Simulation summary

Q: What does WC give for Sn$_3$SbO$_4$F$_3$ in No. 146?
A: The conduction-band effective mass is 1.19 m_e.

Task: estimate the PBEsol result for GaAlB$_3$N$_5$ in No. 160 (at 10 GPa) (remark: without LO-TO splitting).
Answer: highest-frequency Γ mode without LO–TO splitting 1252 cm-1

Task: estimate the r²SCAN result for Ta2ZrSi6 in C222.
Answer: electron-phonon resistivity at 300 K 15.6 uOhm cm

Q: What does r²SCAN give for MgHfZrPd in No. 99?
A: The electronic DOS in a window of about ±0.2 eV centered on the Fermi energy is 0.524 states/eV per atom, the Fermi velocity averaged over the Fermi surface is 4.842 10⁵ m/s, the direction-averaged ω$_p$ is 4.325 eV, the bare in-plane plasma frequency ω$_p$,ab is 4.611 eV, the ω$_p$ ∥ c is 3.688 eV and the direction-averaged ρλ is 14.32 10⁻¹⁶ Ω m².

Task: estimate the r2SCAN+rVV10 result for Lu2Si2O7 in C2/m (at 12 GPa).
Answer: calculated direct gap E$_g$,dir 5.256 eV
Experimentally, Lu2Si2O7 (C2/m) at ambient pressure has an optical gap of 7.15 eV (10 K, exciton peak in synchrotron VUV luminescence excitation).

Task: estimate the r2SCAN+D3(BJ) result for GaBNAs in P-6m2.
Answer: calculated direct gap E$_g$,dir 0.494 eV

Q: What does PBEsol on HSE06 bands + SOC give for half-Heusler TiPdSn in F-43m?
A: The orientation-averaged electron mobility at room temperature is 141.6 cm²/Vs and the isotropically averaged hole mobility (T = 300 K) is 56.81 cm²/Vs.

Task: estimate the r²SCAN result for GeSiS$_4$ in No. 82.
Answer: conduction-band effective mass 0.94 m_e